First-principles data

Within HSE06, CuCrO2 (Cmcm) (at 4.5 GPa) is found to have a net spin moment of 0.0 μ_B/atom.
Within PBEsol, Au2Ag3In (P-6m2, No. 187) is found to have a calculated E_gap of 0.0 eV.
Within r²SCAN, Ge5Si3 (P-43m, No. 215) (remark: without LO-TO splitting) is found to have a highest-frequency Γ mode without LO–TO splitting of 408 1/cm.
Ge3S5Se (Cm, No. 8) (biaxial ε∥ = +2%, (001) plane) was studied in HSE06, where its calculated E_gap equals 1.0 eV.
Within LDA, HfTi5N6 (P-6m2, No. 187) is found to have a density of electronic states g(E) within roughly 0.4 eV on either side of the Fermi level of 0.371 states/eV per atom.
Within HSE06, ScAuO2 (R-3m, No. 166) ((0001) plane strained biaxially by +3%, remaining dimensions unchanged) is found to have a calculated E_gap of 3.2 eV.
Within MS-B86bl, AuCu4In2Sn (Pmm2) (remark: doubtful: it includes the strain energy of another functional's geometry) is found to have an alloy formation enthalpy from the Pmm2 parent compounds AuCu4Sn3 and AuCu4In3 of -6.559 meV atom⁻¹.
BaLaV2O5 (P4/mmm, No. 123) was studied in PBEsol, where its net spin moment equals 0.1 μ_B/atom.
Within HSE06, Y4PSb3 (Cmmm, No. 65) is found to have an atomic volume of 28 Å^3/atom.
NiAuSn2 (P-3m1, No. 164) was studied in rMS-RPBEl, where its density of electronic states g(E) within roughly 0.2 eV on either side of the Fermi level equals 0.437 states/eV per atom and its Fermi velocity averaged over the Fermi surface equals 7.572 10⁵ m/s.
Experiment gives MgGa2Se4 (defect chalcopyrite-like, tetragonal, I-4) a band gap of 2.96 eV (powder, 300 K, UV-Vis-NIR diffuse reflectance). MgGa2Se4 (P-42m, No. 111) was studied in HISS, where its calculated Eg^dir equals 2.649 eV.
Within PET-OMat-S (machine-learned potential), BeCu2BrCl3 (Cm, No. 8) (biaxial ε∥ = -0.8%, (010) plane) is found to have a lowest zone-center optical phonon frequency (negative if imaginary) of 49.79 1/cm.
RbCdIrBr5Cl (P1, No. 1) was studied in HSE06, where its heat of formation equals -1.1 eV atom⁻¹.
Within PET-MAD-S 1.6 (machine-learned potential), In2AlGaN3As (Cm, No. 8) is found to have a heat of formation of -0.3 eV atom⁻¹.
Within rMS-RPBEl, Hf4CoAg (P4/mmm) is found to have a heat of formation of -0.2 eV atom⁻¹.
Within PBEsol, AlCo6P4 (P-6m2, No. 187) is found to have a lowest zone-center optical phonon frequency (negative if imaginary) of 142.7 1/cm, a basal-plane ρe-ph at 300 K of 90.58 μΩ·cm, a ρc (phonon-limited, 300 K) of 47.44 μΩ·cm, an electron-phonon coupling constant λ of 0.406 and an electronic mean free path at T = 300 K of 2.871 nm.
Within LDA, Ga4SnSb2Te (I-42m) (at 8 GPa) (remark: without LO-TO splitting) is found to have a highest-frequency Γ mode without LO–TO splitting of 275 1/cm.
Within r²SCAN, tetragonal scheelite BiVO4 (I41/a, No. 88) (uniaxial [001] strain of +1%) is found to have a ΔE vs. the undeformed cell of 0.488 meV atom⁻¹ and a σ (uniaxial, tension positive) of 1.227 GPa.
Within Stillinger-Weber (force field), Zn4S2SeTe (P3m1) (remark: without LO-TO splitting) is found to have a highest-frequency Γ mode without LO–TO splitting of 446 1/cm.
HfAuNiZn (F-43m, No. 216) was studied in PBEsol (remark: without LO-TO splitting), where its highest-frequency Γ mode without LO–TO splitting equals 157 1/cm.
Zr2CrN (R-3m, No. 166) was studied in HSE06, where its net spin moment equals 1.1 μ_B/atom.
Within r²SCAN, Hf2TaTi3N6 (R32, No. 155) is found to have a density of electronic states g(E) within roughly 0.4 eV on either side of the Fermi level of 0.354 states/eV per atom.
Within MACE-MPA-0 (machine-learned potential), Ga7P2As4Sb (R3m, No. 160) is found to have a lowest zone-center optical phonon frequency (negative if imaginary) of 31.49 1/cm.
Within optPBE-vdW, CdHg5S2Se4 (P1, No. 1) (biaxial ε∥ = +1%, (001) plane) is found to have a ΔE vs. the undeformed cell of 1.041 meV atom⁻¹ and an average in-plane stress (tensile positive) of 0.604 GPa.
Measurements on BN (F-43m) at ambient pressure find a volume of 5.91 Å³/atom (diffraction). Within r2SCAN+rVV10, rhombohedral BN (P = 2 GPa) is found to have an atomic volume of 8 Å^3/atom.
As measured, Ar (fcc, Fm-3m) at ambient pressure has an exciton binding energy of 2.36 eV (Wannier series Rydberg, fitted for n >= 2). As measured, Ar (solid, Fm-3m) at ambient pressure has a refractive index of 1.291 (at 589 nm, 20 K). Ar (P63/mmc, No. 194) (P = 3 GPa) was studied in HSE06+BSE, where its exciton binding energy (lowest direct state) equals 1.599 eV, its lowest dipole-allowed exciton energy equals 9.144 eV and its RI at 589 nm (incl. excitons) equals 1.503.
BaRhAl4Si2 (P4/mmm, No. 123) was studied in PBEsol, where its lowest zone-center optical phonon frequency (negative if imaginary) equals 106.3 1/cm, its basal-plane ρe-ph at 300 K equals 22.98 μΩ·cm, its ρc (phonon-limited, 300 K) equals 31.93 μΩ·cm, its electron-phonon coupling constant λ equals 0.275 and its electronic mean free path at T = 300 K equals 11.19 nm.
Within r²SCAN, K3H2F (P-3m1, No. 164) is found to have a lowest zone-center optical phonon frequency (negative if imaginary) of 75.43 1/cm, a one-third of the trace of the high-frequency dielectric tensor of 2.353, a long-wavelength index of refraction (isotropic average) of 1.534 and a ne − no of -0.012.
Within r²SCAN, Zr4PdPt (P4/mmm) is found to have a theoretical density of 9.223 g/cm3, an average nearest-neighbor distance of 2.898 Å, an a of 3.352 Å, a lattice constant c of 10.68 Å and an avg. NN distance at the Pt site (12 neighbors) of 3.043 Å.
Within r2SCAN+rVV10, LiInO2 (R-3m) is found to have an effective mass of electrons of 0.35 m₀.
In the lab, Zr (P63/mmc) shows a density of 6.53 g/cm³. Within PBEsol, fcc Zr is found to have an a of 4.466 Å, a theoretical density of 6.804 g/cm3, an average nearest-neighbor distance of 3.158 Å and an average distance from Zr to its 12 nearest neighbors of 3.158 Å.
Within r²SCAN, CaCuF6 (R-3, No. 148) (biaxial ε∥ = -1.6%, (0001) plane) is found to have a net spin moment of 0.1 μ_B/atom.